First-principles data

HSE run on PuSe2 (P4/nmm) finished: net magnetic moment = 1.7 μB/atom
WC run on Ir2Co3Ag (P3m1, #156) finished: net magnetic moment = 0.9 μB/atom
PBEsol+SOC run on CoPt3 (Pm-3m, #221) finished: net magnetic moment = 0.7 μB/atom; vs experimental value: saturation moment per atom 0.61 μB
GGA-PBEsol run on SrVF6 (Fm-3m, #225) finished: net magnetic moment = 0.1 μB/atom
PBEsol+SOC run on Sc2CrNi9 (P4/mmm, #123) finished: net magnetic moment = 0.1 μB/atom
HSE run on RuTi2O6 (P312), +1.5% biaxial strain in the (0001) plane, other dimensions held finished: net magnetic moment = 0.2 μB/atom
r²SCAN run on Cs2UCl6 (cesium hexachlorouranate(IV)) (P-3m1, #164) finished: net magnetic moment = 0.2 μB/atom
GGA-PBEsol run on Mo2PtNiSi2 (F-43m, #216) finished: net magnetic moment = 0.2 μB/atom
AM05 run on TaFe4Zn (F-43m, #216) finished: net magnetic moment = 1.0 μB/atom
rSCAN run on MoTiS2Te2 (P-6m2, #187) (remark: doubtful: the smearing may have much effect on the result) finished: net magnetic moment = 0.0 μB/atom
r²SCAN run on Fe2Co5Ni (I4/mmm, #139) finished: net magnetic moment = 1.9 μB/atom
rVV10 run on V5CuFe4 (P4/mmm, #123) finished: net magnetic moment = 0.1 μB/atom
WC run on BeMnS2 (I-42d), at 3 GPa finished: net magnetic moment = 0.0 μB/atom
r²SCAN run on Pd3Co4Ru (Cm, #8) finished: net magnetic moment = 1.3 μB/atom
GGA-PBEsol run on Ca3Fe2PbO9 (P-3m1, #164) finished: net magnetic moment = 0.4 μB/atom
HSE run on LaTiAl2O6 (P4/mmm, #123), lattice fixed to that of LaYAl2O6 finished: net magnetic moment = 0.1 μB/atom